PBEsol predicts that VMoO5 (space group P4/n) has a spin contribution to the V magnetic moment of 0.42 μB. In experiments on it, the ordered moment is 0.41 μB (for V, 2 K, neutron powder diffraction).
vdW-DF2 predicts that B2 LuIr has a net magnetic moment μ of 0.00 μ_B/atom.